Computed values

compound & space group & case & method & remark & result & measured \\
\hline
MoSeTe & P63mc & -0.5% biaxial strain in the (0001) plane & PET-OMat-S+D3(BJ) (machine-learned potential) & - & strain energy per atom 0.645 meV atom⁻¹; mean in-plane normal stress in the tension-positive convention -0.959 GPa & - \\
MoSSe & P-3m1 & -4.5% biaxial strain in the (0001) plane & PBE+D3(BJ) & - & lattice strain Δd/d$_0$ of the (0001) planes 1.813 % & - \\
GeC$_3$O$_8$ & C2 & - & PBEsol & - & mean atomic volume 8.8 A^3/atom & - \\
GeAs$_2$S$_2$Te$_2$ & R3m & 1.5 GPa & rVV10 & doubtful & D(E) averaged from about 0.2 eV below to about 0.2 eV above E$_F$ 0.074 states/eV per atom & - \\
zincblende ScN & - & - & r²SCAN & - & ε$_∞$ (isotropic average) 6.062; directionally averaged long-wavelength refractive index 2.462; extraordinary minus ordinary refractive index 0.000 & ScN (Fm-3m): electronic permittivity 8.3 (film, spectroscopic ellipsometry), refractive index 2.46 \\
AlIn$_2$Ga$_3$As$_6$ & P31m & +4.5% shear deformation between [11-20] and [0001] & HSE06 & doubtful: the step to a band edge, which was taken from another method's bands, may not hold here & calculated smallest direct gap 0.816 eV & - \\
ordered Sn$_{0.5}$Si$_{0.5}$O$_2$ & P321 & - & SevenNet-0 (machine-learned potential) & without LO-TO splitting & maximum zone-center phonon frequency (no LO-TO splitting) 1124 cm⁻¹ & - \\
monoclinic BaBiO$_3$ & C2/m & under biaxial strain of +1% in the (100) plane & PBE+D3(BJ) & - & calculated band gap E$_g$ 0.00 eV & - \\
1T-HfS2 & P-3m1 & -3.6% biaxial strain in the (0001) plane & PBE+D3(BJ) & - & ε$_s$ 34.3 & unstrained HfS2 (CdI2 type, P-3m1): static permittivity 23.1 (in the basal plane, 298 K, infrared reflectance) \\
ordered Cs$_{0.5}$Li$_{0.5}$TaO$_3$ & R3m & - & rSCAN & - & calculated band gap E$_g$ 3.34 eV & - \\
TaWTi$_2$N$_4$ & P3m1 & +1.6% axial strain in the [0001] direction & PBEsol & - & mean atomic volume 10.0 A^3/atom & - \\
ordered Mg$_{0.5}$Zn$_{0.25}$Hg$_{0.25}$S$_{0.25}$Te$_{0.75}$ & Pmm2 & under biaxial strain of +1% in the (001) plane & PBEsol & - & effective mass of electrons 0.11 mₑ & - \\
ordered Sn$_{0.75}$Ge$_{0.25}$O$_2$ & I-42m & - & PBE & doubtful: it includes the strain energy of another functional's geometry & enthalpy of formation -1.52 eV per atom & - \\
marcasite-type RuAs$_2$ & Pnnm & - & RPBE & - & lowest Γ-point phonon frequency excluding acoustic modes (imaginary reported as negative) 123.3 cm⁻¹ & - \\
In$_2$Ge$_2$O$_7$ & Fd-3m & under biaxial strain of +1% in the (110) plane & r²SCAN & - & strain energy per atom 2.273 meV atom⁻¹; mean in-plane normal stress in the tension-positive convention 3.428 GPa & - \\
Nb$_2$S$_5$ & I4/mmm & - & PBE & - & D(E) averaged from about 0.2 eV below to about 0.2 eV above E$_F$ 0.439 states/eV per atom & - \\
Sr$_3$HfTiO$_7$ & I4mm & - & r²SCAN & - & mean atomic volume 13.8 A^3/atom & - \\
ordered Sn$_{0.2}$Si$_{0.8}$C & I-4m2 & under biaxial strain of -1.5% in the (001) plane & PBE & - & lattice strain Δd/d$_0$ of the (001) planes 1.056 % & - \\
ordered Ba$_{0.25}$Sr$_{0.75}$ & Fm-3m & - & r²SCAN & - & second-order elastic constant C$_{44}$ 11.36 GPa; ν (Hill average) 0.269 & - \\
GeSi$_3$C$_3$Sn & Pmm2 & - & PET-MAD-S 1.6 (machine-learned potential) & - & G$_{Hill}$ 94.11 GPa; Hill-averaged Young's modulus 233.7 GPa & - \\
ilmenite CdSnO3 & R-3 & at 3 GPa & PBEsol & - & mean atomic volume 12.7 A^3/atom & - \\
akimotoite (MgSiO$_3$) & R-3 & 2.5 GPa & PBE+D3 & doubtful & hole effective mass (harmonic mean over directions) 2.388 mₑ & - \\
Bi3InS3Se3 & R3m & -2% biaxial strain in the (001) plane & PBE+D3(BJ) & - & hole effective mass (harmonic mean over directions) 0.550 mₑ; strain energy per atom 6.444 meV atom⁻¹; mean in-plane normal stress in the tension-positive convention -1.989 GPa & - \\
PtNiSi$_2$ & Pmc2$_1$ & -2.4% axial strain in the [010] direction & PBE & - & mean atomic volume 13.7 A^3/atom & - \\